How well do first-principles methods describe NiGa2S4 (P-3m1)?

Lattice constant c: lab: 11.996 Å (FeGa2S4 type); 12.002 Å (trigonal layered); 11.996 Å (trigonal layered, diffraction) | calculated: rev-vdW-DF2 12 Å
Curie-Weiss temperature: lab: -80 K (from the magnetic susceptibility) | calculated: r2SCAN+rVV10 -36 K
Lattice constant a: lab: 3.625 Å (FeGa2S4 type); 3.624 Å (trigonal layered, diffraction); 3.627 Å (trigonal layered) | calculated: rev-vdW-DF2 3.618 Å
Direct gap: lab: 1.71 eV (smallest direct gap, 0 K, direct absorption edge against temperature) | calculated: GGA-PBE 0.75 eV; HSE 2.09 eV; r²SCAN 1.26 eV; r2SCAN+rVV10 1.13 eV
Band gap: lab: 1.5 eV (optical gap, trigonal layered, single crystal, reflectance with Kramers-Kronig analysis) | calculated: r2SCAN+rVV10 1.13 eV; GGA-PBE 0.64 eV; HSE 2.09 eV; r²SCAN 1.18 eV
Highest zone-center phonon (calculated without LO-TO splitting): lab: 450 cm⁻¹ (trigonal layered, single crystal, Raman scattering) | calculated: r2SCAN+rVV10 458 cm⁻¹